With SCAN, we obtain for Ti₆Ge₂Ta (P6̄2m) a near-Fermi-level density of states (DOS, window half-width ≈ 0.2 eV) of 0.801 states/eV per atom.
Calculations on C₁₈H₁₀Cl₂O₂S₂ (P1̄) (-3.6% strain along the [100] axis, no transverse cell relaxation) with HSE06+D3(BJ) (remark: doubtful) yield a directionally averaged hole effective mass (harmonic mean) of 6.330 mₑ.
Calculations on PtRu8 (I4/mmm) (on the lattice of PtNi8) with PBEsol yield a near-Fermi-level density of states (DOS, window half-width ≈ 0.2 eV) of 0.767 states/eV per atom.
With HSE06, we obtain for Ta4AlGe (I422) an enthalpy of formation of -0.37 eV per atom.
With PET-MAD-S 1.6 (machine-learned potential), we obtain for tantalum tungsten boride (TaW₂B₄) (Immm) a G_Hill of 174.1 GPa, a VRH-averaged elastic modulus E of 431.7 GPa, a Poisson's ratio ν_H in the Hill approximation of 0.240, a longitudinal sound velocity v_l (polycrystalline) of 5.964 km s⁻¹, a v_t (polycrystal) of 3.489 km s⁻¹ and a θ_D from the mean sound velocity of 538.0 K.
Calculations on Gd2TaNbO8 (P2) with r²SCAN yield a strong-absorption onset (α = 10 μm⁻¹) of 4.622 eV, an optical reflectivity at a wavelength of 589 nm of 14.97 %, a n(589 nm) of 2.262, an Im(ñ) at 589 nm of 0.000, a n(193 nm) of 2.377 and an Im(ñ) at 193 nm of 1.010.
With r2SCAN+rVV10+SOC, we obtain for C₈H₈Cl₄ (P2₁/c) a volume per atom of 11.8 A^3/atom.
Calculations on the Mn-Fe-Ga compound MnFe₅Ga₄ (P4/mmm) with LDA yield a calculated band gap of 0.00 eV.
Calculations on scandium tantalum sulfide (Sc₅Ta₄S) (I4/mmm) with PET-OMat-S (machine-learned potential) yield a G_Hill of 43.81 GPa, a VRH-averaged elastic modulus E of 110.9 GPa, a stiffness matrix element C11 of 154.4 GPa, a stiffness matrix element C12 of 71.69 GPa, a stiffness matrix element C13 of 47.78 GPa and a stiffness matrix element C33 of 95.37 GPa.
Calculations on sodium lithium zinc sulfide (NaLiZnS₂) (P3m1) (+1.5% biaxial (0001) strain at constant perpendicular cell length) with HSE12 yield a calculated lowest direct bandgap of 3.265 eV and a directionally averaged hole effective mass (harmonic mean) of 0.763 mₑ. Measurements on unstrained NaLiZnS2 (alloy, P-3m1) find a band gap of 3.41 eV (UV-Vis transmission).
With PET-MAD-S 1.6+D3(BJ) (machine-learned potential), we obtain for C₆H₂₂Br₄N₂Sn (P1̄) (remark: without LO-TO splitting) a highest optical phonon frequency at Γ of 3175 cm⁻¹.
Calculations on RbFeGaF6 (P312) (+3.6% shear strain between [0001] and [1-100]) with PBE0 (remark: doubtful: the cells may differ in a second way, such as a distortion that only some of them made, so their differences needn't come from the stated change) yield a calculated band gap of 4.35 eV.
With M06-SX, we obtain for lead tin magnesium telluride (PbSn₂Mg₂Te₅) (I4mm) (uniaxial strain ε = +3% along [110]) a calculated lowest direct bandgap of 1.031 eV.
Calculations on rubidium cadmium arsenide (Rb₄CdAs₂) (R3̄m) with HSE06 yield a volume per atom of 43.8 A^3/atom.
Calculations on rhodium pernitride (RhN₂) (Pnnm) (uniaxial strain ε = -0.8% along [010]) with PET-OMat-S (machine-learned potential) yield a ΔE vs. the undeformed cell of 1.066 meV per atom and a longitudinal stress in uniaxial tension (+) or compression (−) of -4.765 GPa.
With r2SCAN+D3(BJ), we obtain for yttrium gallium oxide (YGaO₃) (P4mm) (in the unit cell of BiGaO₃) an average electron effective mass of 0.33 mₑ.
With r²SCAN, we obtain for the Nb-Fe-Al compound Nb₂Fe₃Al (P4/mmm) a near-Fermi-level density of states (DOS, window half-width ≈ 0.2 eV) of 1.161 states/eV per atom, a spin polarisation near the Fermi level of -26.05 % and a largest single-site spin moment (m_max) of 2.297 Bohr magnetons.
Calculations on Mn₂GeSe₄ (I4̄2m) (uniaxial strain ε = -2.4% along [001]) with HLE16 yield an average electron effective mass of 0.96 mₑ.
Calculations on Pb7S5Se2 (R-3m) with r²SCAN (remark: doubtful) yield an average electron effective mass of 0.17 mₑ.
With LMBJ, we obtain for high tridymite (silica) an average electron effective mass of 0.60 mₑ. In the lab, SiO2 (amorphous) shows an electron mass of 0.5 m_e (film, tunnelling effective mass, thermally grown thin oxide, Fowler-Nordheim tunnelling).
With HSE06, we obtain for MnCo2Zn (Fm-3m) (remark: doubtful) an enthalpy of formation of -0.09 eV per atom.
Calculations on strontium magnesium oxide (SrMgO₄) (C2) (ε_biax = +1.5% in the (100) plane) with HSE06 yield a volume per atom of 12.5 A^3/atom.
With rev-vdW-DF2, we obtain for tungsten molybdenum selenide (WMo₂Se₆) (P6̄m2) (ε_biax = +3% in the (0001) plane) a directionally averaged hole effective mass (harmonic mean) of 0.895 mₑ, a ΔE vs. the undeformed cell of 23.08 meV per atom and a mean in-plane stress σ_∥ (positive = tensile) of 5.657 GPa.
With HSE06, we obtain for CsRbLa2O4 (P-6m2) a strong-absorption onset (α = 10 μm⁻¹) of 5.532 eV, an optical reflectivity at a wavelength of 589 nm of 9.386 %, a n(589 nm) of 1.883, an Im(ñ) at 589 nm of 0.000, a n(193 nm) of 2.282 and an Im(ñ) at 193 nm of 0.328.
With SevenNet-0 (machine-learned potential), we obtain for the Sc-Mo-Fe compound ScMoFe (Imma) a bulk elastic modulus of 115 GPa.
Calculations on the Cu-Au-Zn compound Cu₃AuZn (C2/c) with r²SCAN yield an average of the 12 shortest interatomic distances from the Cu site of 2.646 Å.
With r²SCAN, we obtain for Au₂CuAsO₄ (P1) a mass density of 8.415 g/cm^3, a ⟨d_NN⟩ of 1.828 Å, an a-axis lattice constant of 4.963 Å, a lattice parameter b of 5.387 Å, a c lattice constant of 5.508 Å and an Au-site bond distance averaged over the first neighbor shell of 2.581 Å.
With LDA, we obtain for NaCaSbCl₆ (P312) a calculated lowest direct bandgap of 3.243 eV.
Calculations on cobalt iridium silicide (CoIr₅Si₃) (I4̄m2) with rev-vdW-DF2 (remark: doubtful) yield a largest single-site spin moment (m_max) of 0.000 Bohr magnetons.
With PBEsol+DMFT, we obtain for triiron aluminide (Fe₃Al) (I4/mmm) (-3% biaxial (001) strain at constant perpendicular cell length) a calculated band gap of 0.00 eV. In experiments on unstrained Fe3Al (Fm-3m), the band gap is 0 eV (metallic, no gap).
Calculations on Hf₂FeIr₂CoGa₂ (P4̄m2) with PBEsol+SOC yield a net spin moment of 0.10 μB per atom.
With PBEsol, we obtain for SnPd₂SeS₂ (C2/m) a near-Fermi-level density of states (DOS, window half-width ≈ 0.4 eV) of 0.455 states/eV per atom.